DFT results

compound; symmetry; case; theory; result; experimental value
rhombohedral WSiC2; R3m; -; DFT (PBEsol); "lattice parameter along the a axis 3.087 Å; c-axis lattice parameter 16.74 Å; density 8.506 g/cc; average distance from each atom to its closest neighbor 1.926 Å; minimum distance between any two atoms 1.866 Å"; -
(311)-oriented cubic Ni surface; Fm-3m; film thickness 8.3 Å; DFT-LDA; surface energy 2.94 J m-2; Ni (Fm-3m): mean surface energy 1.9 J/m²
PtNi4; C2/m; -; DFT (PBEsol); "N(E) within ~0.4 eV of EF 1.551 states/eV per atom; spin polarisation near the Fermi level -65.27 %; largest local spin magnetic moment μ_spin 0.718 μ_B"; -
AgCrS2; R3m; neutral S vacancy (6-fold site), under -2% of biaxial strain in the (0001) plane, 28-atom cell; DFT (PBEsol); "average outward displacement of the defect's nearest neighbors -0.185 Å; maximum atomic displacement in the host lattice 0.410 Å"; -
tetragonal hafnium titanium oxide HfTiO4; P-42_1m; neutral F(i), 24-atom cell, chemical potentials of the pure elements; SevenNet-0 (machine-learned potential); E_f -0.06 eV; -
TaIrSi; Pnma; (010) surface, 5.7 Å film; DFT (PBE); "average distance from each atom to its closest neighbor 2.453 Å; slab thickness d between the centres of the outermost atoms 4.151 Å; minimum distance between any two atoms 2.294 Å"; -
NbMo5; P2/m; (100) surface, 5.5 Å film; DFT (PBEsol); N(E) within ~0.2 eV of EF 1.195 states/eV per atom; -
monoclinic GaAlAsSb; Cm; -; PET-OMat-S (machine-learned potential); compression modulus 54 GPa; -
monoclinic scandium gallium nitride Sc3GaN4; Pm; O(N) (next to 5 Sc), on 1 of 16 sublattice sites; vdW-DF-cx; "calculated largest gap near EF 1.228 eV; calculated energy separation between the highest filled and lowest empty states 0.000 eV"; -
NaBiH6; R-3; neutral Bi-on-Na antisite, under -1.5% of biaxial strain in the (0001) plane, 32-atom cell; PBE+D3(BJ); N(E) within ~0.4 eV of EF 0.113 states/eV per atom; -
trigonal Ge5Si3; P3m1; Sb(Si) (site 3 of 3), 16.7% Sb substitution; MS2; calculated energy separation between the highest filled and lowest empty states 0.000 eV; -
(11-20)-oriented trigonal MgGeN2 surface; P3m1; film thickness 9.7 Å; DFT (PBE); calculated smallest valence-to-conduction band gap at the same k-point 0.706 eV; MgGeN2 (Pna21): band gap 4.28 eV (film, optical transmittance)
rock-salt TiN; Fm-3m; (001) surface, 10.5 Å film; DFT (PBEsol); surface energy 1.49 J m-2; -
Sc4SSe3Te2; -; As(Te) in a sheet, on 1 of 4 sublattice sites; DFT (PBE); calculated energy separation between the highest filled and lowest empty states 0.000 eV; -
orthorhombic barium zirconium oxide BaZrO3; Cmmm; neutral V(Zr), 30-atom simulation cell, +0.8% equibiaxial strain parallel to (110); DFT (PBE); "net magnetic moment of the simulation cell (spin only) 4 μ_B; largest local spin magnetic moment μ_spin 0.419 μ_B"; -
orthorhombic hafnium zirconium titanium nitride HfZrTi2N4; Pmmm; Nb(Zr), on 1 of 4 sublattice sites; DFT (PBEsol); substitution energy 1.18 eV; -